Measurements on SiO2 (P42/mnm) find an optical gap of 8.75 eV (single crystal, 290 K, optical absorption threshold). At the HSE06 level, stishovite (SiO2) (P42/mnm) shows a theoretical lowest direct band-gap energy E_dir of 7.500 eV.
According to SevenNet-0 (machine-learned potential), thortveitite-type magnesium pyroarsenate has a formation energy per atom of -1.88 eV per atom.
At the PBEsol level, Al₃In₂P₂As₃ (#160) shows a cell volume per atom of 23.8 Å3/atom.
At the PBEsol level, In₄PSb₃ (#25) shows a longest Sb–X distance (X = first-shell neighbor) of 2.845 Å.
According to SevenNet-0 (machine-learned potential), LiCuF2 (P4/mmm) (remark: doubtful: it relaxed to a cell whose proportions differ from the given one's by over 8%) has a cell volume per atom of 10.4 Å3/atom.
At the rev-vdW-DF2 level, AlGaAsSb (#25) shows a Debye temperature (elastic) of 297.3 K.
According to GFN1-xTB (tight binding), osbornite (titanium mononitride) (+2% uniaxial strain along [001], other dimensions held) has a frequency of the lowest Γ-point optical mode (negative values denote imaginary frequencies) of 235.4 cm⁻¹.
At the PBEsol level, Cu₄NH (#215) (-1.2% biaxial strain in the (001) plane) (remark: without LO-TO splitting) shows a highest phonon wavenumber at q = 0 (without LO–TO splitting) of 1396 cm⁻¹.